Within r2SCAN, Sc2Fe (P-1) (remark: the magnetic order is undecided) is found to have a largest atomic moment of 2.31 μB, a magnetisation of 0.00 T, a size of the spin polarisation at Fermi level of 0.00 % and a lead of parallel spins over the best other order of -4 meV per magnetic atom. MoBO3 (P63/m) was studied in r2SCAN+U, where its largest atomic moment equals 1.76 μB, its magnetisation equals 0.00 T and its lead of parallel spins over the best other order equals -145 meV per magnetic atom. LiCrTe2 (P-6m2) was studied in r2SCAN, where its largest atomic moment equals 3.32 μB, its magnetisation equals 0.00 T and its lead of parallel spins over the best other order equals -34 meV per magnetic atom. As measured, LiCrTe2 (P-3m1) has an ordered moment of 2.36 μB (for Cr, 4 K, neutron powder diffraction). Mg15Ni14O32 (R32) was studied in r2SCAN+U, where its largest atomic moment equals 1.66 μB, its magnetisation equals 0.12 T and its lead of parallel spins over the best other order equals -69 meV per magnetic atom. ordered Hf0.5Ti2.5Sb (P-4m2) was studied in r2SCAN, where its largest atomic moment equals 0.66 μB, its magnetisation equals 0.37 T, its size of the spin polarisation at Fermi level equals 10 % and its lead of parallel spins over the best other order equals 10 meV per magnetic atom. Fe6WO12 (R-3) was studied in r2SCAN, where its largest atomic moment equals 3.80 μB, its magnetisation equals 0.00 T and its lead of parallel spins over the best other order equals -187 meV per magnetic atom. Within r2SCAN+U, ilmenite-type nickel(II) titanate is found to have a largest atomic moment of 1.69 μB, a magnetisation of 0.00 T and a lead of parallel spins over the best other order of -2 meV per magnetic atom. As measured, NiTiO3 (R-3) has an ordered moment of 2.25 μB (for Ni) and a saturation moment per atom of 0.446 μB (in a saturating field, 1.5 K, pulsed-field magnetisation). Mn3NF3 (Pm-3m) was studied in r2SCAN+U, where its largest atomic moment equals 4.26 μB, its magnetisation equals 0.00 T and its lead of parallel spins over the best other order equals -76 meV per magnetic atom. Within r2SCAN, LiTi4O5 (I4/m) is found to have a largest atomic moment of 0.42 μB, a magnetisation of 0.00 T, a size of the spin polarisation at Fermi level of 0.00 % and a lead of parallel spins over the best other order of -7 meV per magnetic atom. Within r2SCAN, FeNiPt (P3112) is found to have a largest atomic moment of 3.25 μB, a magnetisation of 1.26 T, a size of the spin polarisation at Fermi level of 57 % and a lead of parallel spins over the best other order of 54 meV per magnetic atom. Cr3VO6 (R-3) was studied in r2SCAN+U+rVV10, where its largest atomic moment equals 2.44 μB, its magnetisation equals 0.00 T and its lead of parallel spins over the best other order equals -36 meV per magnetic atom. ordered Cs0.5Rb0.5IrTaO6 (Imm2) was studied in r2SCAN, where its largest atomic moment equals 1.01 μB, its magnetisation equals 0.00 T and its lead of parallel spins over the best other order equals -14 meV per magnetic atom. VWO4 (P2/c) was studied in HSEsol, where its largest atomic moment equals 2.10 μB, its magnetisation equals 0.00 T and its lead of parallel spins over the best other order equals -75 meV per magnetic atom. NiPdO3 (R-3) was studied in r2SCAN, where its largest atomic moment equals 1.55 μB, its magnetisation equals 0.00 T and its lead of parallel spins over the best other order equals -15 meV per magnetic atom. GdLuO3 (R3c) was studied in r2SCAN, where its largest atomic moment equals 6.85 μB, its magnetisation equals 0.00 T and its lead of parallel spins over the best other order equals -1 meV per magnetic atom. Within r2SCAN, Mn2BiTe (I4/mmm) is found to have a largest atomic moment of 4.15 μB, a magnetisation of 0.00 T, a size of the spin polarisation at Fermi level of 0.00 % and a lead of parallel spins over the best other order of -129.3 meV per magnetic atom. Within r2SCAN+U, BiMnGaO5 (Pbam) is found to have a largest atomic moment of 2.50 μB and a lead of parallel spins over the best other order of -7 meV per magnetic atom. manganese bismuth (MnBi) (P63/mmc) was studied in r2SCAN, where its largest atomic moment equals 4.22 μB, its magnetisation equals 0.96 T, its size of the spin polarisation at Fermi level equals 69 % and its lead of parallel spins over the best other order equals 99 meV per magnetic atom. In the lab, MnBi (hexagonal, P63/mmc) shows a saturation magnetisation of 0.779 T. In the lab, MnBi (low-temperature phase, NiAs type, P63/mmc) shows an ordered moment of 4 μB (for Mn, 10 K, neutron diffraction). Within r2SCAN, Mn2Al3 (I4/mmm) is found to have a largest atomic moment of 3.07 μB, a magnetisation of 0.00 T, a size of the spin polarisation at Fermi level of 0.00 % and a lead of parallel spins over the best other order of -28 meV per magnetic atom. Within r2SCAN, Os3Al3Ge2 (P4/mmm) (remark: the magnetic order is undecided) is found to have a largest atomic moment of 0.64 μB, a magnetisation of 0.00 T, a size of the spin polarisation at Fermi level of 0.00 % and a lead of parallel spins over the best other order of -2.5 meV per magnetic atom. Within r2SCAN+D4, PaGeTe (P4/nmm) is found to have a largest atomic moment of 0.62 μB, a magnetisation of 0.00 T, a size of the spin polarisation at Fermi level of 0.00 % and a lead of parallel spins over the best other order of -16 meV per magnetic atom. Within r2SCAN, WMnB2 (Amm2) is found to have a largest atomic moment of 2.60 μB, a magnetisation of 0.00 T, a size of the spin polarisation at Fermi level of 0.00 % and a lead of parallel spins over the best other order of -53 meV per magnetic atom. potassium nonachloroditungstate(III) (K3W2Cl9) (P63/m) was studied in r2SCAN+U+rVV10, where its largest atomic moment equals 1.75 μB, its magnetisation equals 0.00 T and its lead of parallel spins over the best other order equals -136 meV per magnetic atom. Within r2SCAN+U, LuTaV2O6 (R3) is found to have a largest atomic moment of 2.16 μB, a magnetisation of 0.00 T and a lead of parallel spins over the best other order of -32 meV per magnetic atom. Within r2SCAN, CoPt2 (Immm) is found to have a largest atomic moment of 2.21 μB, a magnetisation of 0.76 T, a size of the spin polarisation at Fermi level of 29 % and a lead of parallel spins over the best other order of 64 meV per magnetic atom. Within r2SCAN+U, Mg7VO8 (Fm-3m) is found to have a largest atomic moment of 2.23 μB, a magnetisation of 0.00 T and a lead of parallel spins over the best other order of -3 meV per magnetic atom. Within r2SCAN, NiVO2 (P21/m) is found to have a largest atomic moment of 1.45 μB, a magnetisation of 0.27 T, a size of the spin polarisation at Fermi level of 100 % and a lead of parallel spins over the best other order of -37 meV per magnetic atom. NiFe2AlTe2 (P63/mmc) was studied in r2SCAN, where its largest atomic moment equals 2.88 μB, its magnetisation equals 0.00 T, its size of the spin polarisation at Fermi level equals 0.00 % and its lead of parallel spins over the best other order equals -36 meV per magnetic atom. brucite-type nickel(II) hydroxide was studied in r2SCAN+U+rVV10, where its largest atomic moment equals 1.72 μB, its magnetisation equals 0.00 T and its lead of parallel spins over the best other order equals -1 meV per magnetic atom. In the lab, Ni(OH)2 (P-3m1) shows an ordered moment of 2 μB (beta, brucite type, powder, for Ni, neutron diffraction). Mg2CrTa2O8 (P-1) was studied in r2SCAN+U, where its largest atomic moment equals 3.07 μB, its magnetisation equals 0.00 T and its lead of parallel spins over the best other order equals -26 meV per magnetic atom. Within r2SCAN, OsO2 (P42/mnm) is found to have a largest atomic moment of 0.49 μB, a magnetisation of 0.00 T, a size of the spin polarisation at Fermi level of 0.00 % and a lead of parallel spins over the best other order of -7 meV per magnetic atom. molybdenum pentoxide (Mo2O5) (C2/c) was studied in r2SCAN+U, where its largest atomic moment equals 0.44 μB, its magnetisation equals 0.00 T and its lead of parallel spins over the best other order equals -9 meV per magnetic atom.